DFT results

AlB2-type LuB2 (P6/mmm) was studied in r2SCAN, where its electronic density of states near the Fermi level (within about 0.2 eV) equals 0.262 states/eV per atom and its mean magnitude of the group velocity on the Fermi surface equals 7.240 10⁵ m/s. InGaAl2P4 (P3m1) (P3m1 site ordering, fraction of unlike pairs = 40%) was studied in HSE06, where its calculated band gap equals 2.0 eV. Within LDA, TiNbO4 (I-4m2) (fixed NbWO4 cell) is found to have an average nearest-neighbour interatomic distance of 1.978 Å and a mean distance between the titanium site and the 6 closest atoms of 1.978 Å. Within LDA, V2TaNbO8 (C2/m) (+3% biaxial strain in the (100) plane) is found to have an atomic volume of 11 Å3/atom. Within r²SCAN+rVV10, Mn3C (Cmcm) (at p = 6 GPa) (remark: doubtful) is found to have an electronic density of states near the Fermi level (within about 0.2 eV) of 1.033 states/eV per atom. Sc4In3N7 (R-3m) (+2% biaxial strain in the (0001) plane, other dimensions held) was studied in PET-OMAD-S (machine-learned potential), where its total energy per atom referenced to zero strain equals 13.26 meV per atom and its average in-plane stress (tensile positive) equals 8.650 GPa. Within HSE06@PBE, Li2NbSbO6 (R-3) is found to have a calculated min. direct gap of 4.930 eV. CSi3 (P3m1) was studied in PBEsol, where its electronic density of states near the Fermi level (within about 0.2 eV) equals 0.242 states/eV per atom and its mean magnitude of the group velocity on the Fermi surface equals 5.572 10⁵ m/s. AgAl3 (P4/mmm) was studied in EAM (force field), where its lowest zone-center optical phonon frequency (negative if imaginary) equals 95.28 cm-1. As measured, Sn (I41/amd) has a bulk modulus of 58.2 GPa (cast). simple cubic Sn was studied in LDA, where its bulk modulus equals 58 GPa. La2YScO6 (Pm) was studied in PBE, where its lowest zone-center optical phonon frequency (negative if imaginary) equals 82.74 cm-1. Measurements on unstrained S (Fddd) find a highest zone-centre phonon of 476.8 cm⁻¹ (vibrational spectroscopy below 20 K). S (P3_221) (uniaxial [1-100] strain of +3%, laterally clamped) was studied in PET-MAD-S 1.6+D3(BJ) (machine-learned potential) (remark: without LO-TO splitting), where its highest phonon wavenumber at q = 0 (without LO–TO splitting) equals 461 cm-1.